DFT results

- wurtzite boron phosphide(10-10) surface, 11.1 Å thick film: DFT-PBE ionization potential 5.03 eV
- RbMoRuAs2 (I-4m2): DFT-PBE unit cell dimension a 3.892 Å, c 15.50 Å, ρ_calc 6.116 g/cm3, mean NN distance 2.743 Å, min. internuclear distance 2.541 Å
- InB2N3 (R-3c), isolated sheet, 1 layer thick: rev-vdW-DF2 mean NN distance 1.567 Å, thickness between the outermost atoms 0.000 Å, unit cell dimension a 4.897 Å
- chalcopyrite copper gallium diselenide(110) surface, 8.0 Å thick film: DFT-HSE06 electron affinity 3.85 eV [experiment: CuGaSe2 (I-42d): electron affinity 4 eV]
- MoW2O9 (Cmmm): PET-OMAD-S (machine-learned potential) Hill shear modulus 108.0 GPa, Young's modulus (Voigt–Reuss–Hill average) 268.2 GPa, ω_max(Γ) of the simulation cell 946.3 cm^-1, Hill-averaged Poisson ratio 0.242, longitudinal wave speed c_L in a polycrystal 7.522 km s⁻¹, v_t (polycrystal) 4.391 km s⁻¹
- 4H-Ag (P63/mmc), (0001) surface, 7.1 Å film: PW91 work function φ 4.45 eV [experiment: Ag (phase not stated): work function 4.3 eV (vacuum work function)]
- MgTaNbO6 (P-42_1m), point defect Mg_Ta (q = 0), periodic cell with 36 atoms: DFT-HSE06 (remark: doubtful) total spin moment per cell 1 μB
- Hf2TiSnO8 (Cm): DFT-PBEsol mean interatomic distance between titanium and its 6 nearest neighbouring atoms 1.984 Å, mean interatomic distance between tin and its 6 nearest neighbouring atoms 2.052 Å
- Al2AsSb (R3m): MACE-MPA-0 (machine-learned potential) lowest optical phonon frequency at Γ (imaginary shown as negative) 60.50 cm^-1
- Zn2HfGeO6 (R3): DFT-PBE calculated largest energy gap near the Fermi level 3.162 eV, calculated highest occupied to lowest unoccupied eigenvalue gap 3.162 eV
- AgCuNiSn (Pmn21), (100) surface, 6.5 Å film: DFT-PBEsol work function φ 4.62 eV
- In2AlAs2Sb(11-20) surface (P3m1), 4.3 Å thick film: DFT-PBEsol calculated lowest direct bandgap 1.579 eV
- Pd3Pt3Si2Ge (Pm): DFT-r2SCAN calculated E_gap 0.00 eV
- InGa2N3 (P6_3mc), point defect Sn_Ga (site 2 of 2), substitution level 1/12: DFT (LDA) (remark: doubtful: it includes the strain energy of another functional's geometry) ΔE_sub 2.03 eV
- rock-salt lead telluride(001) surface, 9.6 Å thick film: DFT-r2SCAN electron affinity 3.58 eV [experiment: PbTe (Fm-3m): electron affinity 4.6 eV (photoemission)]
- HfZr2N3(10-10) surface (P-3m1), 5.5 Å thick film: vdW-DF-C09 (remark: doubtful: it includes the strain energy of another functional's geometry) E_surf 3.22 J/m²